Simulation summary

When tetragonal InSc3YN5 (space group I4mm) is calculated with PBEsol, the cell volume per atom is 12 Å3/atom.

We ran PBEsol on trigonal Zn6S3SeTe2 (space group P3m1) (+0.8% equibiaxial strain in (0001)) and found that its cell volume per atom is 23 Å3/atom.

When trigonal AlBN2 (space group P3m1) is calculated with r2SCAN+rVV10, the cell volume per atom is 8 Å3/atom.

When trigonal RuHfN2 (space group P-3m1) is calculated with PET-OMat-S (machine-learned potential), the cell volume per atom is 11 Å3/atom.

When Nb (+1% equibiaxial strain in (001)) is calculated with MEAM (force field), the cell volume per atom is 18 Å3/atom. Measurements on unstrained Nb (Im-3m) find a volume of 17.98 Å³/atom (diffraction).

We ran PBEsol on trigonal AuInSb2 (space group P3m1) and found that its cell volume per atom is 31 Å3/atom.

We ran PBEsol on tetragonal AlNaSi (space group P4/nmm) and found that its cell volume per atom is 20 Å3/atom. Experiment gives it a volume of 21.03 Å³/atom (diffraction).

We ran GFN1-xTB (tight binding) on hexagonal ZrWS4 (space group P-6m2) (remark: doubtful: it relaxed to a cell whose proportions differ from the given one's by over 8%) and found that its cell volume per atom is 19 Å3/atom.

We ran SevenNet-l3i5 (machine-learned potential) on TaV2W3 (space group Cmmm) and found that its cell volume per atom is 16 Å3/atom.

We ran PET-OMat-S+D3(BJ) (machine-learned potential) on orthorhombic ordered Hf0.75Zr0.25O2 (space group Amm2) (+0.75% equibiaxial strain in (001)) and found that its cell volume per atom is 11 Å3/atom.

We ran PBE+D3(BJ) on rhombohedral BVCSn (space group R3m) and found that its cell volume per atom is 12 Å3/atom.

We ran PET-OMat-S (machine-learned potential) on rhombohedral Ti3WC4 (space group R-3m) (+1% equibiaxial strain in (0001)) and found that its cell volume per atom is 10 Å3/atom.